DFT results

| crystal | space group | case | theory | remark | result | measured |
|---|---|---|---|---|---|---|
| hexagonal WSe<sub>2</sub> | P-6m2, hexagonal | sheared by +3.6% between the [11-20] and [1-100] axes | mTASK | - | harmonic mean of the directional hole effective masses 0.903 m_0 | WSe2 (1H monolayer, P63/mmc): hole mass = 0.42 m_e (monolayer, doped, scanning SET compressibility) |
| orthorhombic TaTiCo<sub>10</sub> | Pmmm, orthorhombic | - | PBEsol | - | density of states within about 0.4 eV of the Fermi energy 1.115 states/eV per atom; spin polarisation of the electronic states near the Fermi level -35.71 %; largest local spin magnetic moment μ<sub>spin</sub> 1.328 μB | - |
| Ba2SrZr2HfO9 | P-3m1 | - | GW (G₀W₀@r2SCAN) | - | calculated minimum direct energy gap 5.266 eV | - |
| monoclinic Al<sub>4</sub>BAs<sub>3</sub>Sb<sub>2</sub> | Cm, monoclinic | - | optB88-vdW | - | harmonic mean of the directional hole effective masses 0.230 m_0 | - |
| rhombohedral InSbS<sub>2</sub> | R3m, rhombohedral | - | HSE06 | doubtful: it includes the strain energy of another functional's geometry | formation energy per atom -0.22 eV per atom | - |
| AuCu3Sn4 | C2/m | -2.4% biaxial strain in the (100) plane, other dimensions held | PET-MAD-S 1.6 (machine-learned potential) | - | E<sub>strained</sub> − E<sub>unstrained</sub> 14.39 meV atom⁻¹; mean biaxial stress (tension positive) -5.085 GPa | - |
| trigonal Au<sub>7</sub>Cu<sub>2</sub> | P-31m, trigonal | - | SevenNet-l3i5 (machine-learned potential) | - | formation energy per atom 0.00 eV per atom | - |
| hexagonal Mn<sub>3</sub>Ge | P6<sub>3</sub>/mmc, hexagonal | +1.6% uniaxial strain parallel to [1-100] | PBEsol | - | lattice constant a 5.137 Å; c 4.096 Å; mass density 8.526 g cm⁻³; ⟨d<sub>NN</sub>⟩ 2.469 Å; shortest Mn–neighbor distance in the first coordination shell 2.434 Å; longest Mn–neighbour distance in the first coordination sphere 2.655 Å | unstrained Mn3Ge (hexagonal DO19, P63/mmc): a = 5.36, c = 4.32 Å |
| In3GaAs2Sb2 | Pmm2 | +3% biaxial strain in the (001) plane | r2SCAN | - | longest As–neighbour distance in the first coordination sphere 2.693 Å; strain along the (001) plane normal -3.278 % | - |
| tetragonal LiAsO<sub>2</sub> | P4/nmm, tetragonal | - | TPSS | - | electron band mass 0.27 m_0 | - |
| tetragonal MgRuO<sub>4</sub> | I4<sub>1</sub>/amd, tetragonal | - | r2SCAN | - | harmonic mean of the directional hole effective masses 2.061 m_0; largest local spin magnetic moment μ<sub>spin</sub> 1.015 μB; median photon energy of the optical transitions 4.309 eV | - |
| orthorhombic PtAg<sub>3</sub>Cu<sub>4</sub> | Pmm2, orthorhombic | (100) biaxial strain, ε = +1% | r2SCAN | - | lattice constant a 3.795 Å; b 4.013 Å; c 7.498 Å; mass density 11.24 g cm⁻³; ⟨d<sub>NN</sub>⟩ 2.622 Å; shortest Pt–neighbor distance in the first coordination shell 2.604 Å | - |
| tetragonal LaBi<sub>2</sub>O<sub>4</sub>I | P4/mmm, tetragonal | - | GW (G₀W₀@r2SCAN) | - | calculated minimum direct energy gap 2.872 eV | - |
| rhombohedral BaAl<sub>2</sub>TiO<sub>6</sub> | R32, rhombohedral | - | MACE-MPA-0 (machine-learned potential) | - | formation energy per atom -2.78 eV per atom | - |
| orthorhombic MnAl<sub>2</sub>Ge | Cmcm, orthorhombic | (010) biaxial strain, ε = -3% | PBEsol | - | volume per atom 14.0 Å3/atom | - |
| tetragonal MgScTi<sub>4</sub>Co<sub>6</sub> | I4/mmm, tetragonal | at 10 GPa | r2SCAN | - | calculated band gap 0.00 eV | - |